According to B1WC, MgCdZn2Te4 (Fmm2, orthorhombic) has a theoretical band gap of 2.1 eV.
According to sX-LDA, half-Heusler ScNiBi (F-43m, cubic) has a theoretical band gap of 0.0 eV.
At the PBEsol+DMFT level, a (100) film of CaNiPN (about 7 Å thick (on the ordered crystal's own axes), with Pb for the outermost Ca) shows a theoretical band gap of 0.0 eV.
At the HSE06 level, a (101)-oriented surface of ZrVAg (P4/nmm, tetragonal) (t_film = 11.8 Å) shows a theoretical band gap of 0.0 eV.
At the r2SCAN+rVV10 level, a (11-20)-oriented surface of CsMnInCl6 (P312, trigonal) (t_film = 6.5 Å) shows a theoretical band gap of 2.9 eV.
Experiment gives NbNO (P21/c) a band gap of 2.1 eV (film). According to PBE0, NbNO (I41md, tetragonal) has a theoretical band gap of 2.8 eV.
At the HSEsol+SOC level, a (110)-oriented surface of WRuGe2 (Fm-3m, cubic) (t_film = 6.5 Å) shows a theoretical band gap of 0.0 eV.
When bulk Ba (bcc, Im-3m) is measured, the band gap is 0 eV (a metal, no gap). According to r2SCAN+D3(BJ), a (0001)-oriented surface of hcp Ba (t_film = 14.2 Å) has a theoretical band gap of 0.0 eV.
Experiment gives Ag2GeS3 (Cmc21) an optical gap of 2.04 eV (extrapolated as for an indirect gap, at an unstated temperature, by diffuse reflectance, on a polycrystalline sample). According to HSE06, a (010)-oriented surface of Ag2GeS3 (Cc, monoclinic) (t_film = 6.0 Å) has a theoretical band gap of 2.2 eV.
According to HSE06, In2BP2As (Cm) has a theoretical band gap of 0.7 eV.
At the r2SCAN+D3(BJ)-ATM level, a (100)-oriented surface of Y2InSn2 (P4/mbm, tetragonal) (t_film = 11.6 Å) shows a theoretical band gap of 0.0 eV.
According to r2SCAN, KRbCd2Ir2Cl12 (C2, monoclinic) has a theoretical band gap of 2.6 eV.